AlPS2Te2 [C2], +3% biaxial strain in the (001) plane; PBE+D3(BJ); computed lowest direct bandgap: 0.466 eV
tetragonal WSi2, (100) plane strained biaxially by -1%; MACE-MPA-0 (machine-learned potential) (remark: without LO-TO splitting); ω_max(Γ): 421 cm-1; vs experimental value: WSi2 (I4/mmm): highest zone-centre phonon = 450 cm⁻¹ (film, Raman scattering)
Heusler TiRu2Al [#225]; PBE; density of electronic states g(E) within roughly 0.2 eV on either side of the Fermi level: 0.911 states/eV per atom; mean Fermi velocity ⟨v_F⟩: 3.286 10⁵ m/s
As2O5 [#43], (100) plane strained biaxially by -1.2%; PBEsol (remark: doubtful); hole eff. mass (directional harmonic avg.): 6.707 m₀
BaPbF2I2 [#166]; RPBE; effective mass of electrons: 0.74 m₀
Ba3ZrTi2O9 [#35], +1.6% biaxial strain in (100), no Poisson relaxation; r2SCAN; energy relative to the unstrained structure: 6.427 meV/atom; direction-averaged in-plane stress σ_ip (positive for tension): 4.950 GPa
NbW2Si6 [#21], +3% strain along [100], no Poisson relaxation; PBEsol; density of electronic states g(E) within roughly 0.2 eV on either side of the Fermi level: 0.253 states/eV per atom; energy relative to the unstrained structure: 14.69 meV/atom; σ (uniaxial, tension positive): 11.06 GPa
TaCo4Al [#164], spin-polarized, FM; LDA; density of electronic states g(E) within roughly 0.4 eV on either side of the Fermi level: 1.280 states/eV per atom; spin polarization near the Fermi level: -12.18 %; maximum local spin moment: 0.841 μ_B